We ran MACE-MPA-0 (machine-learned potential) on InGeSbTe4 (I-4m2) (at 2 GPa) and found that its cell volume per atom is 30 A^3/atom.
We ran r2SCAN+D3(BJ) on Sn$_{5}$ZnO$_{6}$ (Pmm2) (under uniaxial strain of +2% in the [010] direction) and found that its cell volume per atom is 17 A^3/atom.
When MoRu$_{2}$Al (Fm$\bar{3}$m) is calculated with revPBE, the cell volume per atom is 14 A^3/atom.
When NbWSe$_{2}$Te$_{2}$ (P$\bar{6}$m2) (under uniaxial strain of -1% in the [11$\bar{2}$0] direction) is calculated with rev-vdW-DF2, the cell volume per atom is 23 A^3/atom.
When wurtzite GaP (P63mc) (-1.2% uniaxial strain along [11-20]) is calculated with PET-OMAD-S (machine-learned potential), the cell volume per atom is 20 A^3/atom. Measurements on unstrained GaP (F-43m) find a volume of 20.24 Å³/atom (diffraction).
We ran PBEsol on HfPdSi (Pnma) (pressurized to 15 GPa) and found that its cell volume per atom is 15 A^3/atom. When HfPdSi (Pnma) at ambient pressure is measured, the volume is 16.05 Å³/atom (diffraction).
We ran SevenNet-0 (machine-learned potential) on Zn$_{3}$S$_{2}$Te (I$\bar{4}$m2) ((001)-plane biaxial strain: -4.5%) and found that its cell volume per atom is 22 A^3/atom.
When yttrium(III) oxide (P4$_{2}$/nnm) is calculated with PBEsol, the cell volume per atom is 15 A^3/atom. When Y2O3 (Ia-3) is measured, the volume is 14.87 Å³/atom (diffraction).